Computed values

vdW-DF-C09 run on GaIn2PAs2 (Imm2, no. 44) finished: calculated band gap = 0.00 eV
PBE run on NbTiO4 (P-4m2, no. 115), at 8 GPa finished: volume = 10.0 Å³/atom
RPBE run on yttrium niobate (YNbO4) (P2/c, no. 13), -1% biaxial strain in the (010) plane finished: energy relative to the unstrained cell = 2.348 meV/atom, mean in-plane stress, positive in tension = -3.019 GPa
PBE run on NbBa2ScO6 (P4/mmm, no. 123), +4.5% biaxial strain in the (001) plane finished: energy relative to the unstrained cell = 49.59 meV/atom, mean in-plane stress, positive in tension = 11.31 GPa
PBE run on La2ScAlO6 (R-3), +1% uniaxial strain along [1-100] finished: energy relative to the unstrained cell = 0.177 meV/atom, uniaxial stress, positive in tension = 2.194 GPa
PET-OMAD-S (machine-learned potential) run on WC-type niobium nitride, at 10 GPa finished: volume = 10.3 Å³/atom; vs measured: NbN (P-6m2) at ambient pressure: volume 10.44 Å³/atom (diffraction)
r2SCAN run on Zn2SSe (P3m1, no. 156), +1.5% uniaxial strain along [11-20] finished: mean electron mass = 0.16 m_e
PBEsol run on Sc2InN3 (P-3m1) finished: calculated smallest direct gap = 1.455 eV
r2SCAN run on NiPtSi2 (Pmn21, no. 31) finished: density of states within about 0.2 eV of the Fermi level = 0.256 states/eV per atom
PBEsol run on Co9Ag2Cu (Pm) finished: net moment = 1.20 μB/atom
r2SCANh run on AlSc2N3 (Immm, no. 71), +3% biaxial strain in the (001) plane finished: calculated smallest direct gap = 2.784 eV
PBE+SOC run on WMoN2 (Pmm2), +1% biaxial strain in the (010) plane finished: calculated band gap = 0.00 eV
MACE-MPA-0 (machine-learned potential) run on Zn2CdMgO4 (Pm, no. 6), -1% uniaxial strain along [001] finished: volume = 13.3 Å³/atom
PBEsol run on LiNa3Cl3I (R3m, no. 160) finished: calculated band gap = 2.74 eV
PBE run on Al2NiCo3 (Amm2, no. 38) finished: calculated band gap = 0.00 eV
rVV10 run on GaInSSe (P-6m2, no. 187) finished: lattice constant a = 3.877 Å, lattice constant c = 16.27 Å, density = 4.635 g/cm³, mean distance to the nearest neighbour = 2.545 Å
RPBE run on PtCo (Pm-3m, no. 221), on the lattice of CoFe (remark: doubtful) finished: elastic constant C11 = 248.1 GPa, elastic constant C12 = 457.2 GPa, elastic constant C44 = 210.3 GPa
PBE run on rhombohedral BiAlO3 (R3c) finished: density = 8.255 g/cm³, mean distance to the nearest neighbour = 1.984 Å, lattice constant a = 5.421 Å, lattice constant c = 13.46 Å, mean distance from the Al site to its 6 nearest neighbours = 1.947 Å; vs measured: density 8.201 g/cm³ (perovskite, from unit-cell volume), a = 5.375, c = 13.393 Å (trigonal)
PBEsol run on Sr2RuTaO6 (P4/mmm) finished: energy of formation = -2.56 eV/atom
LDA run on NaCl-type silver fluoride, +1% biaxial strain in the (110) plane, other dimensions held finished: mean Fermi velocity = 2.211 10⁵ m/s, energy relative to the unstrained cell = 1.501 meV/atom, mean in-plane stress, positive in tension = 1.761 GPa
PBEsol run on ZnHgTe2 (P3m1, no. 156), on the lattice of CdZnTe2 (remark: doubtful: the gap is so narrow that the bands may be crossed or inverted) finished: calculated smallest direct gap = 0.087 eV
revTPSS run on silver (Ag) (R-3m, no. 166) finished: density of states within about 0.2 eV of the Fermi level = 0.273 states/eV per atom, mean Fermi velocity = 12.95 10⁵ m/s
PBEsol run on AlGaO3 (R32, no. 155) finished: lattice constant a = 4.896 Å, lattice constant c = 13.23 Å, density = 5.246 g/cm³, mean distance to the nearest neighbour = 1.898 Å, shortest distance from Al to its first shell of neighbours = 1.875 Å, longest distance from Al to its first shell of neighbours = 1.983 Å
MACE-MPA-0 (machine-learned potential) run on Sn2CuIn2Pd3 (Pmm2, no. 25) (remark: doubtful: it relaxed to a cell whose proportions differ from the given one's by over 8%) finished: lowest optical phonon at the zone centre (negative if imaginary) = 26.01 cm⁻¹
r2SCAN run on manganese orthotellurate (Mn3TeO6) (R-3, no. 148), -2.25% biaxial strain in the (11-20) plane (remark: not the ground state) finished: net moment = 1.50 μB/atom
optB86b-vdW run on RuSi2 (I4/mmm, no. 139) (remark: doubtful: it includes the strain energy of another functional's geometry) finished: energy of formation = -0.19 eV/atom; vs measured: RuSi2 (phase not stated): formation enthalpy -16 kcal/mol (298 K)
r2SCAN run on Zn2STe (P3m1, no. 156) finished: calculated band gap = 0.78 eV; vs measured: ZnS0.5Te0.5 (alloy): band gap 2.36 eV
GFN1-xTB (tight binding) run on Nb2S5 (I4/mmm, no. 139) finished: density of states at the Fermi level = 0.738 states/eV per atom, shear modulus (Hill average) = 12.49 GPa, Young's modulus (Hill average) = 34.75 GPa, Poisson's ratio (Hill average) = 0.391, longitudinal speed of sound in a polycrystal = 5.257 km/s, transverse speed of sound in a polycrystal = 2.226 km/s
SevenNet-l3i5 (machine-learned potential) run on SnSiO4 (C2221) finished: bulk modulus = 8 GPa
PBE+D3(BJ) run on InBAs2 (R3, no. 146) finished: density = 5.205 g/cm³, mean distance to the nearest neighbour = 2.167 Å, lattice constant a = 6.482 Å, lattice constant c = 21.74 Å, mean distance from the As site to its first shell of neighbours = 2.038 Å
PBEsol run on SiGe (Ama2, no. 40) (remark: without LO-TO splitting) finished: top optical phonon = 469 cm-1; vs measured: Si0.5Ge0.5 (diamond-type random alloy, Fd-3m): highest zone-centre phonon 490 cm⁻¹ (film, 300 K, Raman scattering)
GW (G0W0@PBE) run on rhombohedral tungsten disulfide finished: calculated smallest direct gap = 2.405 eV; vs measured: smallest direct gap 2.06 eV (3R, 77 K, A exciton transition energy, exciton binding not added)